First-principles data

Crystal & Symmetry & Theory & Remark & Result & experiment \\
\hline
Nb5Te4 & I4/m & r2SCAN meta-GGA & - & mean atomic volume 22.2 Å3/atom & volume 21.63 Å³/atom (diffraction) \\
Cu6ZnSi & Fm-3m & r2SCAN meta-GGA & - & magnetic moment 0.00 μB/atom & - \\
cubic tantalum(III) nitride & - & r2SCAN meta-GGA & - & formation energy from the elements -0.96 eV/atom & TaN (phase not stated): formation enthalpy -252.3 kJ/mol (298 K) \\
K2SiAs2 & Ibam & r2SCAN meta-GGA & - & magnetic moment 0.00 μB/atom & - \\
SrKPS4 & Pnma & r²SCAN+rVV10 & - & bulk modulus K 23 GPa & - \\
Li2B2Se5 & C2/c & diffusion Monte Carlo on cohesion (with LDA's fixed nodes) & - & DMC atomization energy per atom 3.79 eV/atom & - \\
β-sodium aluminum dioxide & - & r2SCAN meta-GGA & - & shear modulus 47 GPa; Young's modulus of elasticity 119 GPa & - \\
Ba10Cu5O17 & Immm & r2SCAN meta-GGA & the magnetic order is undecided & magnetic moment 0.01 μB/atom & - \\